| compound | symmetry | case | theory | remark | result | expt. |
|---|---|---|---|---|---|---|
| LaPtGe2 | Cmcm, #63 | - | SevenNet-l3i5 (machine-learned potential) | - | volume 21.6 Å³/atom | - |
| SrSbO2Cl | P21/m, #11 | - | DFT-r2SCAN | - | volume 21.4 Å³/atom | - |
| MgAsP | C222, #21 | 2 + 2 superlattice | DFT-PBEsol | - | electron effective mass 0.16 m_e | - |
| LaRu2AsSi | I4mm, #107 | - | r2SCAN+rVV10 | - | reflectance at 589 nm 44.90 %; refractive index at 589 nm 3.662; extinction coefficient at 589 nm 2.202; refractive index at 193 nm 2.069; extinction coefficient at 193 nm 2.004 | - |
| CaPd2GeSi | P4/nmm, #129 | - | PBEsol+DMFT | - | largest lasting moment of a d shell in the paramagnet 0.020 μB; largest instantaneous moment of a d shell 0.727 μB; mass enhancement of the quasiparticles 1.009 | - |
| La2TeSO2 | Aem2, #39 | 2 + 2 superlattice | DFT-PBEsol | - | volume 20.7 Å³/atom | - |
| Cd2Ti4SiC | P2/c | 2 + 2 superlattice | DFT-PBEsol | - | density of states within about 0.4 eV of the Fermi level 0.677 states/eV per atom | - |
| IrPtSi2 | Pmc21, #26 | 3 + 3 superlattice | DFT-HSE06 | - | volume 14.5 Å³/atom | - |
| TiRh4Cd2Al | P4/mmm | - | PET-MAD-S 1.6 (machine-learned potential) | - | bulk modulus 174 GPa | - |
| Fe3Co3Pt2 | P21/m | 2 + 2 superlattice | DFT-PBEsol | - | volume 12.0 Å³/atom | - |
| Ta2Ni3 | P4/nmm, #129 | - | DFT-r2SCAN | - | volume 13.5 Å³/atom | - |
| Cd3Zn3SeSTe4 | P1 | 2 + 2 superlattice | DFT-r2SCAN | - | electron effective mass 0.12 m_e | - |
| CsBaSb | P63/mmc, #194 | - | PET-OMAD-S+D3(BJ) (machine-learned potential) | - | shear modulus (Hill average) 20.61 GPa; Young's modulus (Hill average) 48.09 GPa; elastic constant C11 50.72 GPa; elastic constant C12 14.65 GPa; elastic constant C13 8.47 GPa; elastic constant C33 51.84 GPa | - |
| HfSc2Cu | P4/mmm, #123 | - | DFT-r2SCAN | - | lattice constant a 3.170 Å; lattice constant c 8.006 Å; density 6.852 g/cm³; mean distance to the nearest neighbour 2.908 Å; mean distance from Cu to its 12 nearest neighbours 2.937 Å | - |
| In2AlPBi2 | I-4m2, #119 | - | DFT-r2SCAN | - | volume 31.7 Å³/atom | - |
| KRbInCuCl6 | F-43m, #216 | 1 + 1 superlattice | DFT-r2SCAN | - | formation energy -1.58 eV/atom | - |
| Lu6Al2CO | P4/mmm, #123 | 1 + 1 superlattice | SevenNet-l3i5 (machine-learned potential) | - | formation energy -0.95 eV/atom | - |
| Sr2FeRuO6 | Fm-3m, #225 | - | PBEsol+DMFT | - | computed band gap 0.66 eV | - |
| TaNbS4 | P3m1 | 2 + 2 superlattice | HSE06+D3(BJ) | - | computed band gap 0.00 eV | - |
| Sb3TeS | P2/c, #13 | 2 + 2 superlattice | SCAN | doubtful: it includes the strain energy of another functional's geometry | formation energy -0.05 eV/atom | - |
| A15 Nb3Sn | - | - | r2SCAN+D3(BJ)-ATM | - | volume 18.5 Å³/atom | volume 18.64 Å³/atom (diffraction) |
| Cu3Ag3Al2 | P21/m | 2 + 2 superlattice | EAM (force field) | - | volume 15.3 Å³/atom | - |
| Mn | Im-3m, #229 | - | M06-SX | - | density of states within about 0.4 eV of the Fermi level 0.735 states/eV per atom | - |
| 1T-VSeS | P3m1 | 1 + 1 superlattice | HSE06+D3(BJ) | - | density of states within about 0.4 eV of the Fermi level 0.460 states/eV per atom | - |